## Zr2InC MAX phase in P63/mmc, -3% uniaxial strain along [0001]
DFT (r2SCAN) results
lattice parameter along the a axis: 3.384 Å
c-axis lattice parameter: 14.60 Å
ρ<sub>calc</sub>: 7.096 g/cm³
mean nearest-neighbor separation: 2.507 Å
minimum first-shell coordination distance d<sub>min</sub> of In: 3.118 Å
first-shell In bond distance (max.): 3.384 Å
measured: unstrained Zr2InC (MAX phase, P63/mmc): a = 3.34, c = 14.91 Å; unstrained Zr2InC (P63/mmc): density 7.1 g/cm³ (theoretical density from lattice parameters)

## ReNbS<sub>4</sub> in No. 187
DFT (r2SCAN) results
remark: doubtful: it includes the strain energy of another functional's geometry
E<sub>f</sub>: -0.77 eV atom⁻¹

## Fe2Si in P63/mmc
DFT (PBEsol) results
cell volume per atom: 10.8 Å3/atom

## FeB-type TiSi in No. 62, -0.75% biaxial strain in the (001) plane
DFT (PBE) results
lattice parameter along the a axis: 6.485 Å
b: 3.619 Å
c-axis lattice parameter: 5.025 Å
ρ<sub>calc</sub>: 4.278 g/cm³
mean nearest-neighbor separation: 2.482 Å
minimum first-shell coordination distance d<sub>min</sub> of Si: 2.396 Å
measured: TiSi (Pnma): a = 6.55, b = 3.64, c = 4.99 Å (published cell of synthetic TiSi, on the paper's own axes); unstrained TiSi (yeite, FeB type, Pnma): density 4.24 g/cm³ (single crystal, calculated from EBSD cell and empirical formula)